Computed values

With DD-RSH-CAM, we obtain for Rb2TaNbO6 (Imm2) (+3.38% shear strain between [010] and [100]) a computed direct gap Eg,dir of 4.765 eV.
Calculations on WY₆O₁₂ (R-3, rhombohedral) (+1% axial strain in the [0001] direction) with HSE06 yield a computed direct gap Eg,dir of 4.732 eV, an E_strain of 0.832 meV per atom and a uniaxial normal stress (compression negative) of 2.122 GPa.
Calculations on N (P4₂/mnm, tetragonal) with HSE06+D3(BJ) yield a computed direct gap Eg,dir of 9.062 eV. Experiment gives N2 (Pa-3) an optical gap of 8.5 eV (film, 6 K, VUV absorption).
With r2SCAN+D3(BJ), we obtain for Ga₄In₄Se₇Te (P3m1, trigonal) a computed direct gap Eg,dir of 0.695 eV.
With HSE06@PBE, we obtain for Li14P2N6O3 (P-3) (+2.4% biaxial strain in the (0001) plane, other dimensions held) a computed direct gap Eg,dir of 5.264 eV.
With HSE06, we obtain for MoLiRbO₄ (P31c, trigonal) (under biaxial strain of +1% in the (0001) plane, other dimensions fixed) a computed direct gap Eg,dir of 6.259 eV, an E_strain of 0.276 meV per atom and an average of the two in-plane principal stresses (tension taken as positive) of 0.487 GPa.
With PBE0@PBE, we obtain for LiRbSe (P4/nmm, tetragonal) (-1.2% axial strain in the [100] direction) a computed direct gap Eg,dir of 4.155 eV.
Calculations on TiO₂ (P4₂/mnm, tetragonal) (constrained to the SnO₂ lattice) with SCAN yield a computed direct gap Eg,dir of 1.812 eV. When unstrained TiO2 (rutile, P42/mnm) is measured, the smallest direct gap is 3.2 eV.
With optB86b-vdW, we obtain for InTeO₃H (P-1, triclinic) a computed direct gap Eg,dir of 1.903 eV.
With PBE0, we obtain for Zr₄Sr₃BaO₁₂ (P-42m, tetragonal) (under biaxial strain of +1% in the (001) plane, other dimensions fixed) a computed direct gap Eg,dir of 5.796 eV.
Calculations on γ-PbCsI₃ (Pnma, orthorhombic) (+1.5% biaxial strain parallel to (001)) with HSE06 yield a computed direct gap Eg,dir of 3.290 eV.
Calculations on N₂O (Pnma, orthorhombic) with DD-RSH-CAM yield a computed direct gap Eg,dir of 11.42 eV.